Calculated properties

We ran PET-OMAD-S (machine-learned potential) on orthorhombic Ca2AgSn in Amm2, No. 38 and found that its G_H is 19.76 GPa and its Young's modulus (Voigt–Reuss–Hill average) is 50.29 GPa.
We ran SevenNet-l3i5 (machine-learned potential) on Zr4GeO10 in Immm and found that its lowest q = 0 optical phonon frequency ν_opt (minus sign if imaginary) is -274.5 cm^-1.
We ran HSE06 on a sheet of GeBiSbTe4 and found that its calculated E_g (direct) is 1.307 eV.
We ran revPBE on hexagonal FePt9 in P-6m2, No. 187 and found that its electronic DOS in a window of about ±0.2 eV centered on the Fermi energy is 1.511 states/eV per atom, its spin polarisation in the vicinity of the Fermi level is -2.09 % and its largest local magnetic moment (spin contribution) is 3.023 μ_B.
When tetragonal TiCrN2 in P4/mmm, No. 123 is calculated with PBEsol, the magnetic moment is 0.6 μB/atom.
When delta-HfN (pressurized to 10 GPa) is calculated with LDA, the electronic DOS in a window of about ±0.2 eV centered on the Fermi energy is 0.284 states/eV per atom and the mean Fermi velocity ⟨v_F⟩ is 11.51 10⁵ m/s.
When W3Mo2N5 in Cm (+0.5% biaxial strain in the (100) plane) is calculated with r2SCAN, the first-shell N bond distance (max.) is 2.283 Å and the out-of-plane strain normal to (100) is -0.437 %.
We ran r2SCAN on tetragonal ScCu2 in I4/mmm, No. 139 and found that its electronic DOS in a window of about ±0.2 eV centered on the Fermi energy is 0.357 states/eV per atom and its mean Fermi velocity ⟨v_F⟩ is 5.331 10⁵ m/s.
We ran r²SCAN+rVV10 on NaReO4 in I41/a (+1.2% biaxial strain in the (001) plane) and found that its calculated E_g (direct) is 3.867 eV.
We ran PET-MAD-S 1.6 (machine-learned potential) on rhombohedral AlWN2 in R-3m, No. 166 and found that its C44 is 260.5 GPa, its Poisson's ratio (Voigt–Reuss–Hill average) is 0.209, its isotropic aggregate V_P is 7.701 km s⁻¹, its aggregate shear-wave velocity V_S is 4.673 km s⁻¹ and its Debye temperature derived from elastic moduli is 736.7 K.
We ran PET-OMat-S (machine-learned potential) on Al5Co2MnPtNi in Pm and found that its volume per atom is 12 Å³/atom.
When orthorhombic Hf4ZrCN4 in Imm2, No. 44 (-1.6% isotropic strain within the (001) plane) is calculated with PBEsol, the volume per atom is 11 Å³/atom.
When cubic Mg2AuAg in Fm-3m, No. 225 is calculated with PBE (remark: doubtful; without LO-TO splitting), the highest phonon wavenumber at q = 0 (without LO–TO splitting) is 248 cm^-1.
We ran PBEsol on monoclinic Ge2Bi2STe4 in Cm, No. 8 and found that its volume per atom is 30 Å³/atom.
We ran r2SCAN on hexagonal K3VGe2O7 in P6_3/mmc, No. 194 and found that its largest local magnetic moment (spin contribution) is 1.900 μ_B.
We ran PET-MAD-S 1.6+D3(BJ) (machine-learned potential) on tetragonal CaPbHfTiO6 in I-4, No. 82 (+2% isotropic strain within the (110) plane) and found that its volume per atom is 13 Å³/atom.
When orthorhombic Pd2Au in Immm, No. 71 ([100], [010] shear strain component = +2.25%) is calculated with PBEsol (remark: without LO-TO splitting), the highest phonon wavenumber at q = 0 (without LO–TO splitting) is 184 cm^-1.
When tetragonal ordered InP0.5As0.5 in P-4m2, No. 115 is calculated with PBE+D3, the volume per atom is 27 Å³/atom.
We ran MACE-MPA-0 (machine-learned potential) on Mn3Co6Ga2Ge in P-3m1 and found that its lowest q = 0 optical phonon frequency ν_opt (minus sign if imaginary) is 93.45 cm^-1.
When rhombohedral ordered Mg0.2Zn0.8S in R3m, No. 160 (pressurized to 16 GPa) is calculated with LDA, the volume per atom is 17 Å³/atom.
We ran RPBE on rhombohedral Ti3V2CN4 in R3m, No. 160 (pressurized to 12 GPa) and found that its electronic DOS in a window of about ±0.2 eV centered on the Fermi energy is 0.468 states/eV per atom.
When B2 CuPd in Pm-3m (-2% biaxial strain in the (001) plane) is calculated with PBEsol, the volume per atom is 13 Å³/atom. Experimentally, unstrained CuPd (Pm-3m) has a volume of 13.34 Å³/atom (diffraction).
When GaB3N3P in Pmm2 is calculated with PBE+D3(BJ), the volume per atom is 12 Å³/atom.
We ran PBEsol on cubic BaSrTi2O6 in Fm-3m, No. 225 and found that its a is 7.885 Å, its density is 5.646 g/cc and its average nearest-neighbor distance ⟨d_NN⟩ is 2.134 Å.